Calculated properties

As measured, undoped Sr2SnO4 (Cmce) has an optical gap of 4.6 eV (roughly, at an unstated temperature, by optical absorption). DFT-PBEsol gives Hf substituting for Sn in Sr2SnO4 (space group Cmce) (1 in 4) a calculated widest gap near the Fermi level of 3.319 eV and a calculated gap between filled and empty levels of 3.319 eV.
DFT-PBEsol gives platinum at the iridium position (Pt_Ir) in Y2IrRh (space group Fm-3m, no. 225) (substitution level 1/8) a density of states within about 0.4 eV of the Fermi level of 0.406 states/eV per atom.
DFT-PBEsol predicts that YScSb2 (space group P-3m1, no. 164) has an elastic Debye temperature of 284.9 K.
DFT-PBEsol gives the (010) BaBi2O6 surface (space group Fddd, no. 70) (4.0 Å slab) a surface energy of 0.67 J/m2.
DFT (LDA) gives the (11-20) surface of TiCrAlC (space group P-6m2) (4.4 Å film) a work function of 3.75 eV.
DFT-PBEsol predicts that the (010) In6AsSb5 surface (space group Amm2, no. 38) (8.9 Å slab) has a work function of 4.41 eV.
Stillinger-Weber (force field) gives Cd2Zn3S4Se (space group Imm2, no. 44) a lowest optical phonon at the zone centre (negative if imaginary) of 51.97 cm⁻¹.
DFT-r2SCAN predicts that Cu substituting for Mn in MnFeCo3Ni3 (space group Pmmm) (1 in 4) has a density of states within about 0.4 eV of the Fermi level of 0.735 states/eV per atom, a spin polarisation near the Fermi level of -60.05 %, a net spin moment of the cell of 52.11 μB and a largest spin moment on one atom of 3.521 μB.
DFT-r2SCAN gives silicon at the gallium position (Si_Ga) (site 4 of 5) in Ga5Al3N5P3 (space group P3m1, no. 156) (substitution level 1/15) a lattice constant a of 3.404 Å, a lattice constant c of 22.56 Å, a mean distance from the doped site to its 4 nearest neighbours of 2.066 Å and a change in volume per atom of 0.173 %.
r2SCAN+SOC gives tantalum at the titanium position (Ta_Ti) (site 2 of 2) in Ti4SnC2P (space group P-6m2, no. 187) (substitution level 1/16) (remark: doubtful: it includes the strain energy of another functional's geometry) a substitution energy of 0.49 eV.
DFT-r2SCAN gives Co3Cu (space group P4/mmm, no. 123) a density of states within about 0.4 eV of the Fermi level of 0.724 states/eV per atom, a spin polarisation near the Fermi level of -63.98 % and a largest spin moment on one atom of 1.912 μB.
DFT-r2SCAN predicts that a neutral magnesium vacancy defect (v_Mg) (site 1 of 3) in Mg9In4 (space group I4/m, no. 87) (39-atom supercell, Mg-rich conditions) (remark: doubtful) has a formation energy of 0.68 eV.
DFT-r2SCAN gives CaGa2B2O7 (space group R-3c) a density of 3.137 g/cm³, a mean distance to the nearest neighbour of 1.551 Å, a lattice constant a of 4.887 Å, a lattice constant c of 48.08 Å and a mean distance from Ga to its 4 nearest neighbours of 1.838 Å.
DFT-HSE06 predicts that cobalt at the palladium position (Co_Pd) (next to 7 Ge and 1 Pd) in Pd3Ge4 (space group R-3m, no. 166) (substitution level 1/12) has a substitution energy of 0.87 eV.
DFT-r2SCAN gives Ge substituting for Bi in Ti6ZnBi (space group Pm-3) (1 in 4) a substitution energy of -1.37 eV.
N12 gives the (0001) surface of Ta3S4 (space group P63/m) (5.0 Å film) a density of states within about 0.2 eV of the Fermi level of 0.452 states/eV per atom.
PBEsol+DMFT predicts that sulfur at the carbon position (S_C) (site 1 of 3) in CrZrTaC3 (space group Imm2, no. 44) (substitution level 1/15) has a largest lasting moment of a d shell in the paramagnet of 2.017 μB and a largest instantaneous moment of a d shell of 2.606 μB.
DFT-PBEsol predicts that selenium at the antimony position (Se_Sb) in MgCuSb (space group Cmc2_1, no. 36) (substitution level 1/8) has a substitution energy of -0.08 eV.
r2SCAN+D4 gives Ag2Cu2In (space group R-3m, no. 166) a density of states within about 0.2 eV of the Fermi level of 0.273 states/eV per atom.
HISS gives the (100) Mg2Zn3S5 surface (space group Imm2, no. 44) (7.7 Å slab) an electron affinity of 2.89 eV.
r2SCAN+D3(BJ) gives iridium at the niobium position (Ir_Nb) (site 2 of 2) in NbSe2 (space group P6_3/mmc, no. 194) (substitution level 1/12) a density of states within about 0.4 eV of the Fermi level of 0.581 states/eV per atom.
DFT-r2SCAN predicts that the (101) surface of Pt5Zn4Ga (space group P4/mmm) (5.6 Å film) (remark: doubtful: it includes the strain energy of another functional's geometry) has a surface energy of 1.54 J/m2.
DFT-r2SCAN predicts that Ba2Zn6In (space group P-3m1, no. 164) has a volume of 23.0 Å³/atom.
In experiments on LiBi4Nb3O14 (C2/c), a = 13.035, b = 7.647, c = 12.217 Å (diffraction, on the paper's own axes). DFT-HSE06 gives LiBi4Nb3O14 (space group C2/c, no. 15) a lattice constant a of 13.06 Å, a lattice constant b of 7.686 Å and a lattice constant c of 12.18 Å.
DFT-PBEsol predicts that the (100) FePtCu2 surface (space group I-4m2, no. 119) (7.4 Å slab) has a density of states within about 0.2 eV of the Fermi level of 0.795 states/eV per atom, a spin polarisation near the Fermi level of -64.94 % and a largest spin moment on one atom of 3.121 μB.
DFT-HSE06 gives HfPd12In3 (space group P4/mmm, no. 123) a density of states within about 0.4 eV of the Fermi level of 0.369 states/eV per atom.
DFT-HSE06 predicts that iron at the iridium position (Fe_Ir) in Ir3Sn7 (space group Im-3m, no. 229) (substitution level 1/12) has a substitution energy of 2.73 eV.
DFT-HSE06 predicts that NbS (space group P-3m1, no. 164) has a density of states within about 0.4 eV of the Fermi level of 0.479 states/eV per atom.
DFT (LDA) gives silver at the zirconium position (Ag_Zr) in ZrTiSe4 (space group P2/m, no. 10) (substitution level 1/4) a density of states within about 0.4 eV of the Fermi level of 0.349 states/eV per atom.
PBEsol+D3(BJ) gives a neutral cadmium antisite on the antimony site (Cd_Sb) in NaCdSb (space group P4/nmm, no. 129) (24-atom supercell, referenced to the pure elements) (remark: doubtful) a formation energy of 1.32 eV.
HSEsol predicts that Ge2SnCl7F (space group Cm, no. 8) has a calculated band gap of 2.64 eV.
DFT-r2SCAN gives the (10-10) surface of Y2Fe3Al (space group P63/mmc) (8.9 Å film) a work function of 2.91 eV.